Simulation summary

Task: estimate the GW (G0W0@PBE) result for zinc-blende SnC in F-43m (at 4 GPa).
Answer: theoretical band gap 1.24 eV

Q: What does PBE give for Ho<sub>2</sub>O<sub>2</sub>Se in P-3m1, #164?
A: The theoretical band gap is 0.00 eV.

Q: What does LAK give for AlIn<sub>2</sub>P<sub>3</sub> in P-3m1, #164 (ordered P-3m1 structure with 33% unlike-atom pairs)?
A: The theoretical band gap is 0.00 eV.

Task: estimate the r2SCAN+rVV10 result for delta2-MoN (at 10 GPa).
Answer: theoretical band gap 0.00 eV
Experimentally, MoN (P63mc) at ambient pressure has a band gap of 0 eV (a metal, no gap).

Q: What does LDA give for 1T-PtSe2 in P-3m1 (-3% uniaxial strain along [1-100])?
A: The theoretical band gap is 0.00 eV.
Experimentally, PtSe2 (1T, P-3m1) has a band gap of 0.62 eV (film, bilayer, scanning tunneling spectroscopy).

Q: What does optB88-vdW give for BN in P6<sub>3</sub>/mmc, #194 (+1.2% (0001) biaxial strain)?
A: The theoretical band gap is 3.26 eV.
Experiment gives unstrained BN (hexagonal, P63/mmc) a band gap of 6.4 eV (approximate).

Task: estimate the SCAN result for anatase (O<sub>2</sub>Ti).
Answer: theoretical band gap 2.54 eV
In experiments on O2Ti (I41/amd), the band gap is 3.2 eV (anatase, bulk value).

Task: estimate the HSE06 result for AgCsO in I4/mmm, #139 ((001) plane strained biaxially by +2%, remaining dimensions unchanged).
Answer: theoretical band gap 2.63 eV

Q: What does PBEsol give for zinc-blende ZnS in F-43m (+0.8% uniaxial strain along [001])?
A: The theoretical band gap is 2.06 eV.
As measured, unstrained ZnS (cubic, F-43m) has a band gap of 3.68 eV (298 K).

Task: estimate the PBE+D3 result for α-AlLiO<sub>2</sub> in R-3m, #166 (+1% (0001) biaxial strain).
Answer: theoretical band gap 6.18 eV

Task: estimate the PBE result for Bi<sub>3</sub>Ga<sub>2</sub>In in P3m1, #156 (+1.6% (0001) biaxial strain).
Answer: theoretical band gap 0.00 eV

Task: estimate the PBEsol result for Al<sub>6</sub>MoNb in C2/m, #12.
Answer: theoretical band gap 0.00 eV

Task: estimate the PBE result for HfNb<sub>2</sub>O<sub>9</sub>Pb<sub>3</sub> in Cmmm, #65 ([010] axis strained by +3%, remaining dimensions unchanged).
Answer: theoretical band gap 0.00 eV

Task: estimate the HSEsol result for cuprite Cu<sub>2</sub>O (-1.5% strain applied along the [111] axis).
Answer: theoretical band gap 2.04 eV
Measurements on unstrained Cu2O (Pn-3m) find a band gap of 2.2 eV (0 K).

Q: What does HSE06 give for CrMoO<sub>6</sub> in Pm, #6?
A: The theoretical band gap is 3.36 eV.

Task: estimate the HSE06 result for alpha-cristobalite GeO<sub>2</sub>.
Answer: theoretical band gap 4.95 eV
In the lab, GeO2 (amorphous) shows an optical gap of 5.63 eV.

Q: What does PBEsol give for HfZrN2 in P-6m2 (-2% biaxial strain in the (0001) plane)?
A: The theoretical band gap is 0.00 eV.

Q: What does GW (G0W0@LDA) give for rhombohedral CsGeCl3 in R3m (+1.5% biaxial strain in the (0001) plane, other dimensions held)?
A: The theoretical band gap is 3.97 eV.

Task: estimate the PBEsol result for ordered Hf<sub>0.5</sub>Zr<sub>0.5</sub>O<sub>2</sub> in Pc, #7 ((010) plane strained biaxially by +2%, remaining dimensions unchanged).
Answer: theoretical band gap 3.79 eV

Task: estimate the LDA result for ordered Al<sub>0.5</sub>Ga<sub>0.5</sub>As in Ima2, #46.
Answer: theoretical band gap 0.58 eV

Q: What does PBE0@PBE give for ordered In<sub>0.5</sub>Al<sub>0.5</sub>Se in Cm, #8 (-1% strain applied along the [100] axis)?
A: The theoretical band gap is 2.53 eV.

Q: What does HSE06@PBE give for a two-dimensional crystal of MoTe<sub>2</sub>?
A: The theoretical band gap is 1.68 eV.

Task: estimate the PBE result for MnP-type FeAs in Pnma (+2.4% shear strain between [001] and [100]).
Answer: theoretical band gap 0.00 eV
In experiments on unstrained FeAs (Pnma), the band gap is 0 eV (metallic, no gap).

Q: What does rSCAN give for CoTe in P6<sub>3</sub>/mmc, #194?
A: The theoretical band gap is 0.00 eV.